{"compound": "AgMnSe2", "space_group": "#122", "method": "PBEsol", "remark": "not the ground state", "volume [Å3/atom]": 23.2}
{"compound": "MgPb5ZnTe7", "space_group": "#160", "method": "PBEsol", "volume [Å3/atom]": 39.8}
{"compound": "ordered Sn0.8Ge0.2Te", "space_group": "#166", "method": "GAM", "computed band gap [eV]": 0.36}
{"compound": "ordered InP0.75Sb0.25", "space_group": "#156", "method": "WC", "volume [Å3/atom]": 28.1}
{"compound": "cubic CaGeO3 perovskite", "method": "r²SCAN", "volume [Å3/atom]": 10.4, "observed": "CaGeO3 (Pnma): volume 10.32 Å³/atom (diffraction)"}
{"compound": "K2MnCl4Br2", "space_group": "#139", "method": "r²SCAN+rVV10", "effective mass of electrons [mₑ]": 0.74}
{"compound": "MoF3", "space_group": "#12", "method": "HSE06", "computed band gap [eV]": 1.29}
{"compound": "Cr3Si", "space_group": "#225", "system": "[001] axis strained uniaxially by -0.8%", "method": "r²SCAN", "remark": "doubtful", "min. optical phonon freq. at Γ (imag. as negative) [cm^-1]": 216.1}